Simulation summary

formula & symmetry & theory & theoretical band gap [eV] & experiment \\
\hline
CaNi2Ge2 & I4/mmm, no. 139 & r2SCAN+rVV10 & 0.00 & - \\
Zr3Al3N & Fd-3m & HSE06 & 0.00 & - \\
YbMg2Bi2 & P-3m1 & r2SCAN+rVV10 & 0.00 & band gap 0.2 eV (powder, thermal gap from Arrhenius fit of intrinsic resistivity) \\
Mg3HgS4 & Pmn21, no. 31 & HSE06 & 3.22 & - \\
YO(OH) & P21/m & HSE06 & 5.79 & - \\
Zr6Co23 & Fm-3m, no. 225 & r2SCAN & 0.00 & - \\
ZnAlPS & Pmn21, no. 31 & r2SCAN & 2.50 & - \\
CuHg2BS4 & I-42m & HSE06 & 1.39 & - \\